Calculated properties

- ordered SnTe0.5Se0.5 (Pmc21), in the unit cell of Ge2TeSe: LDA density of states within about 0.4 eV of the Fermi level 0.137 states/eV per atom
- Pt3Zn3Sn2 (Pmm2): PET-OMat-S (machine-learned potential) (remark: without LO-TO splitting) top optical phonon 224 cm⁻¹
- β-O3Te, applied [0001]–[11-20] shear of +3.38%: GW (G0W0 from PBE) calculated band gap 2.70 eV [expt.: unstrained O3Te (VF3-type rhombohedral (phase I, beta-O3Te), R-3c): band gap 3.25 eV (powder)]
- ordered Na0.5Li0.5TaO3 (R32): SevenNet-l3i5 (machine-learned potential) volume 11.6 Å³ per atom
- V2ZnAl intermetallic (P4/mmm), in the unit cell of Mn2ZnAl: PW91 density of states within about 0.2 eV of the Fermi level 0.643 states/eV per atom, mean Fermi velocity 3.244 10⁵ m/s
- rutile O2Sn (P42/mnm): GGA-PBE lowest optical phonon at the zone centre (negative if imaginary) 37.87 cm⁻¹
- tungsten molybdenum silicide W2MoSi6 (C222), +0.5% biaxial strain parallel to (100): PET-OMAD-S (machine-learned potential) lowest optical phonon at the zone centre (negative if imaginary) 143.6 cm⁻¹
- GeSSe (P3m1): PET-OMat-S+D3(BJ) (machine-learned potential) lowest optical phonon at the zone centre (negative if imaginary) 136.2 cm⁻¹
- Al2CHgSi (P3m1), under 3 GPa: LDA volume 15.9 Å³ per atom
- PtNiGa2 (P4/mmm): GGA-PBEsol lowest optical phonon at the zone centre (negative if imaginary) 72.51 cm⁻¹
- PdAu4Cu3Sn4 (C2/m), -3.6% uniaxial strain along [001], other dimensions held: LDA density of states within about 0.4 eV of the Fermi level 0.309 states/eV per atom, uniaxial stress, positive in tension -7.691 GPa
- cobalt nickel silicide Co3Ni2Si10 (C2/m): r²SCAN volume 12.6 Å³ per atom